Li8P2S (space group Immm) by DFT-HSE06 → calculated electronic band gap 2.07 eV
HfZrMnRh (space group F-43m) by DFT-r2SCAN → electron occupation of the 4d subshell per rhodium atom 8.2, centroid of the occupied Rh 4d PDOS (EF = 0) -3.67 eV
K2RbS4U (space group P2/m) by r2SCAN+rVV10 → me* (DOS) 16 m0, Nc at 300 K 1.6e+21 per cm³, ΔE to next CB (same spin) 0.00 eV, hole density-of-states effective mass 27 m0, Nv at 300 K 3.5e+21 per cm³, valence-band separation Ev1 − Ev2 within the VBM spin channel 0.12 eV
Al2AuPtTi2 (space group P-6m2) by DFT-r2SCAN → net magnetic moment μ 0.28 μ_B/atom
GaMoO3 (space group C2/c) by r2SCAN+U → Bader partial charge averaged over Ga sites 1.95 e, Bader partial charge averaged over Mo sites 1.98 e, Bader partial charge averaged over O sites -1.31 e
In4PdY (space group Cmcm) by DFT-r2SCAN → yttrium 4d density of states at the Fermi energy per eV per yttrium atom 0.48, palladium 4d density of states at the Fermi energy per eV per palladium atom 0.11, indium 5s density of states at the Fermi energy per eV per indium atom 0.048, indium 5p density of states at the Fermi energy per eV per indium atom 0.18
RhPt4In (space group C2/m) by DFT-r2SCAN → bulk modulus 234 GPa
Ba3Ca3As4P2 (space group P-62m) by r2SCAN+rVV10 → NN P–P separation 2.39 angstrom, NN As–As separation 2.44 angstrom, shortest Ca–As bond length 3.08 angstrom, shortest Ba–P bond length 3.15 angstrom
VRh3Pt12 (space group P4/mmm) by DFT-r2SCAN → net magnetic moment μ 0.22 μ_B/atom
LaTe3Y2 (space group P-3m1) by r2SCAN+rVV10 → hyperbolic window width 0.00 eV, average interband ε₂ between 800 and 2500 nm 3.2
La3S8Tl3U (space group R-3m) by r2SCAN+rVV10 → effective mass of holes in the a–b plane 10 m0, mh* (∥ c) 9.8 m0
C7H6HgI2N2 (space group P21/c) by r2SCAN+rVV10 → band gap pressure coefficient 81.2 meV/GPa, calculated hydrostatic deformation potential of the gap (dE_g/dlnV) -0.97 eV, calculated aV (lowest direct gap) -2.73 eV, bulk modulus (K) 12.0 GPa
AsCaPd (space group I41md) by DFT-r2SCAN → Re(ε) at 633 nm -0.04, imaginary part of the dielectric function at 633 nm 13
K2O6S2 (space group P321) by DFT-r2SCAN → bulk modulus 15 GPa
O8S2Sb (space group P-3m1) by r2SCAN+rVV10 → electron occupation of the 5s subshell per antimony atom 1.3, centroid of the occupied Sb 5s PDOS (EF = 0) -7.81 eV, electron occupation of the 5p subshell per antimony atom 1.1, centroid of the occupied Sb 5p PDOS (EF = 0) -8.93 eV, electron occupation of the 3p subshell per sulfur atom 1.2, centroid of the occupied S 3p PDOS (EF = 0) -7.80 eV
Ag3AuLa2Sn4 (space group P-4m2) by DFT-r2SCAN → volume per atom 24.6 Å3/atom
Ni2Si (space group Pmmn) by DFT-r2SCAN → Bader partial charge averaged over Ni sites -0.21 e, Bader partial charge averaged over Si sites 0.42 e
FeV5W4 (space group P4/mmm) by DFT-r2SCAN → d ln M/d ln V 3.19, bulk modulus (K) 226 GPa
K2Mo6O24SrTh2 (space group P-1) by DFT-r2SCAN → energy above the convex hull 27 meV atom⁻¹, atomisation energy per atom 5.97 eV atom⁻¹, ρ 5.28 g/cc, E_form (SOC) -2.618 eV atom⁻¹
FeGa3V12 (space group Pmmm) by DFT-r2SCAN → ρ 6.90 g/cc
NTi (space group R3m) by DFT-r2SCAN → volume per atom 9.6 Å3/atom [lab value: NTi (Fm-3m): volume = 9.49 Å³/atom (diffraction)]
PdTeO4 (space group C2/c) by r2SCAN shifted to the HSE06 gap → long-wavelength refractive index 2.16, ε_inf 4.65, index of refraction n for 589 nm light 2.34, optical anisotropy Δn in the long-wavelength limit 0.182, refractive-index anisotropy at 589 nm 0.249, direct-transition absorption onset at α = 1 × 10⁴ cm⁻¹ 2.49 eV
AgAlS4Sn (space group Imma) by DFT-r2SCAN → ⟨V_Bader⟩(Ag) 21.7 Å³, ⟨V_Bader⟩(Al) 4.9 Å³, ⟨V_Bader⟩(Sn) 14.9 Å³, ⟨V_Bader⟩(S) 25.7 Å³
ReS5SeTa2 (space group Cm) by r2SCAN+rVV10 → volume per atom 19.1 Å3/atom
RhTaV2 (space group P42/mmc) by DFT-r2SCAN → CIELAB lightness 86, a* value -2, b* coordinate in CIELAB colour space 6, C* 6
Mg5Y4 (space group I4/mmm) by DFT-r2SCAN → interband part of Im ε(ω) at a photon energy of 0.5 eV 82, interband part of Im ε(ω) at a photon energy of 0.75 eV 58, interband part of Im ε(ω) at a photon energy of 1 eV 39, interband part of Im ε(ω) at a photon energy of 1.25 eV 33, interband part of Im ε(ω) at a photon energy of 1.5 eV 26, interband part of Im ε(ω) at a photon energy of 2 eV 15
Bi4Hf3Ni3 (space group I-43d) by DFT-r2SCAN → energy above the convex hull 110 meV atom⁻¹, atomisation energy per atom 4.46 eV atom⁻¹, ρ 12.91 g/cc, E_form (SOC) -0.193 eV atom⁻¹
Rh3RuZr4 (space group P4/mmm) by DFT-r2SCAN → heat of formation -0.77 eV atom⁻¹
AgCuFeO4 (space group C2/m) by r2SCAN+U shifted to the HSE06 gap → long-wavelength refractive index 3.39, ε_inf 11.5, index of refraction n for 589 nm light 2.86, optical anisotropy Δn in the long-wavelength limit 0.990, refractive-index anisotropy at 589 nm 1.215, direct-transition absorption onset at α = 1 × 10⁴ cm⁻¹ 1.19 eV
MnNi2Pd (space group P4/mmm) by DFT-r2SCAN → shear modulus of elasticity 86.9 GPa, Young's modulus 224 GPa, Poisson coefficient 0.29, ρ 9.28 g/cc, bulk modulus (K) 177 GPa, universal anisotropy factor AU 1.0
Al10Rh2Sr (space group Cmcm) by DFT-r2SCAN → bulk modulus 110 GPa
IMoSe4 (space group P-1) by r2SCAN+rVV10 → ⟨V_Bader⟩(Mo) 13.0 Å³, ⟨V_Bader⟩(Se) 27.0 Å³, ⟨V_Bader⟩(I) 44.0 Å³